1. WNbCSi (space group R3m), +2.4% biaxial strain in the (0001) plane: MACE-MPA-0 (machine-learned potential) volume per atom 13.6 Å³/atom
2. ordered Cd0.25Zn0.75Se (space group Amm2): HSE06@PBE theoretical E_g^dir 2.030 eV; vs experimental value: Cd0.25Zn0.75Se (alloy, F-43m): band gap 2.46 eV (film, 15 K, photoluminescence)
3. GaB2As3 (space group Imm2): DFT (PBE) theoretical E_g^dir 0.813 eV
4. KCrS2 (space group R-3m), spins alternating (10-10) planes: DFT (PBE) maximum spin magnetic moment on a single atom 2.831 Bohr magnetons, ΔE vs. ferromagnetic start 40.63 meV per Cr atom; vs experimental value: KCrS2 (R-3m): ordered moment 3.04 μB (for Cr, powder neutron diffraction)
5. CsW3O9 (space group P6/mmm), +1% uniaxial strain along [0001]: DFT-LDA near-Fermi-level density of states (DOS, window half-width ≈ 0.4 eV) 0.122 states/eV per atom
6. wurtzite SiC, -0.5% uniaxial strain along [0001]: GFN1-xTB (tight binding) energy relative to the unstrained structure 0.398 meV per atom, applied uniaxial stress (σ > 0 for tension) -2.248 GPa
7. ordered Ba0.5Sr0.5HfO3 (space group P4/mmm), at 10 GPa: DFT (PBE) a 4.102 Å, lattice parameter c 8.203 Å, crystallographic density D_x 8.155 g/cm3, ⟨d_NN⟩ 2.212 Å, minimum first-shell distance around O 2.025 Å, longest O–neighbour distance in the first coordination sphere 2.076 Å
8. HfTi3NbN5 (space group R3m): revPBE theoretical bandgap energy 0.00 eV
9. CsRbCl2 (space group P-3m1): DFT (PBEsol) volume per atom 37.9 Å³/atom
10. YSc2In2N5 (space group R-3m), -2% uniaxial strain along [1-100]: DFT (PBEsol) theoretical bandgap energy 1.14 eV
11. ordered Al0.25Ga0.75Bi (space group P-43m): DFT-LDA near-Fermi-level density of states (DOS, window half-width ≈ 0.2 eV) 0.091 states/eV per atom
12. Fe2CoMn (space group R-3m): PET-OMat-S (machine-learned potential) lowest Γ-point phonon frequency excluding acoustic modes (imaginary reported as negative) 110.1 cm^-1